DFT results

According to DFT (PBEsol), IrPtSi2 in P21/m has an a of 5.421 Å, a cell length b of 3.550 Å, a lattice constant c of 6.034 Å, a density of 12.69 g/cm3, a mean nearest-neighbour distance of 2.408 Å and a ∠(a, c) of the conventional cell of 90.60 deg.
According to DFT (PBEsol), AuBiS2 in P3m1 (same cell size and shape as AuBiSe2) has a mean nearest-neighbour distance of 2.615 Å.
At the DFT (PBE) level, Ba2BiSbS6 in C2/m (ε_[100] = +1.5%, uniaxial) shows an average volume per atom of 27.8 Å³ per atom.
According to PET-OMAD-S (machine-learned potential), Ru3WO8 in R-3 ((0001) biaxial strain, ε = +2.4%) has an average volume per atom of 9.8 Å³ per atom.
At the HSE03 level, a two-dimensional (2D) nanosheet of Bi2SSeTe (biaxially strained in plane by +1.5%) shows a calculated band gap of 1.58 eV.
According to DFT (PBE), Sr2ZrCAs4 in C2/m has a density of states within about 0.2 eV of the Fermi energy of 0.509 states/eV per atom.
At the DFT (PBEsol) level, Pt2PdSi in Pmc21 shows an average volume per atom of 14.9 Å³ per atom.
At the PET-OMat-S (machine-learned potential) level, Zr2CoCuSn2 in P3m1 shows an enthalpy of formation of -0.45 eV/atom.
At the DFT (PBE) level, NiCu2Al in P2/m ((001) in-plane biaxial strain of +1%, no out-of-plane cell relaxation) shows a mean nearest-neighbour distance of 2.542 Å, a shortest bond length from Ni to its first coordination sphere of 2.542 Å and a longest Ni–X distance (X = first-shell neighbor) of 2.757 Å.
According to DFT (PBEsol), α-pentatantalum trisilicide in I4/mcm ((001) biaxial strain, ε = -0.8%) has an average volume per atom of 15.5 Å³ per atom. In experiments on unstrained Ta5Si3 (I4/mcm), the volume is 15.44 Å³/atom (diffraction).
At the DFT (r2SCAN) level, TiNb4Ru5 in P4/mmm (under +5.4% shear between [001] and [100]) shows a density of states within about 0.2 eV of the Fermi energy of 0.906 states/eV per atom, an elastic strain energy of 8.251 meV per atom and a shear stress of 3.404 GPa.
According to DFT (PBEsol), rhombohedral neodymium oxide fluoride has a calculated band gap of 0.25 eV.
At the DFT (PBE) level, a two-dimensional (2D) nanosheet of WHfTe4 shows an electron work function of 5.03 eV.
At the PET-OMat-S (machine-learned potential) level, Mn2SbPb in P-6m2 shows an elastic constant C44 of 49.88 GPa, a ν_VRH of 0.267, an isotropic aggregate VP of 3.341 km/s, a transverse sound velocity vt of the polycrystalline aggregate of 1.885 km/s and an elastic Debye temperature θD of 224.1 K.
According to DFT (PBE), Sn2GeSiO8 in P2/m has an electron effective mass of 0.23 mₑ.
At the MACE-MPA-0 (machine-learned potential) level, Au2GeO2 in C2/c shows an enthalpy of formation of -0.50 eV/atom.